DFT results

VSc₃O₆ [#148] by HSE → magnetic moment 0.20 μB per atom
SiP [P63/mmc] by r²SCAN → magnetic moment 0.00 μB per atom
AlScO₃ perovskite [#62] by r²SCAN → volume 9.3 Å³ per atom; vs expt.: volume 9.30 Å³/atom (293 K, diffraction)
ZnFe₃B₂(001) slab [#12] by r²SCAN → surface energy 1.75 J/m²
Pd₉Si₂(001) slab [#62] by r²SCAN → surface energy 1.50 J/m²
Sr4V4O11 [C2/m] by HSE → formation energy -2.85 eV per atom
FeLaGe₂O₇ [#14] by r²SCAN+U → net moment per magnetic atom with spins free to turn 0.00 μB
Th2TcAl3 [P63/mmc], compare: mixture by DFT-LDA → volume in LDA 19.60 Å³ per atom, formation energy in LDA -0.423 eV per atom